Calculated properties

## OSn3Zr5 in P63/mcm, +6.75% shear strain between [0001] and [1-100]
LDA results
theoretical electronic band gap: 0.00 eV

## CoNiRuSi6 in I4mm, at 1.5 GPa
r2SCAN results
theoretical electronic band gap: 0.00 eV

## B4 MgO
GW (G0W0 from PBEsol) results
theoretical electronic band gap: 5.69 eV
observed: MgO (Fm-3m): band gap = 7.83 eV

## ordered Ge0.5Sn0.5Se2, 2D form, on the lattice of HfSnSe4
HSE06 results
theoretical electronic band gap: 0.78 eV

## Hf2O8SiSn in I-4m2, +3% biaxial strain in the (001) plane
LAK results
theoretical electronic band gap: 4.08 eV

## Nb3S7SeW in P3m1
revTPSS results
theoretical electronic band gap: 0.00 eV

## Hg5PbS6 in Pm
PBE results
theoretical electronic band gap: 0.31 eV

## cubic O3SrTi in Pm-3m, +2.4% uniaxial strain along [111]
GW (G0W0 from LDA) results
theoretical electronic band gap: 3.36 eV
observed: unstrained O3SrTi (perovskite, Pm-3m): band gap = 3.3 eV

## WZ AsGa
WC results
theoretical electronic band gap: 0.34 eV
observed: AsGa (sphalerite, F-43m): band gap = 1.42 eV (298 K)

## BN2Sc in P3m1
GW (G0W0 from PBEsol) results
theoretical electronic band gap: 3.19 eV

## Mo2S7SeW2 in Pm
LDA results
remark: doubtful: the k-points may have missed a band edge, or a crossing of bands
theoretical electronic band gap: 0.74 eV

## Mo3SSe3Te2, sheet, +0.5% biaxial strain in its plane
HSE06@PBE results
theoretical electronic band gap: 1.90 eV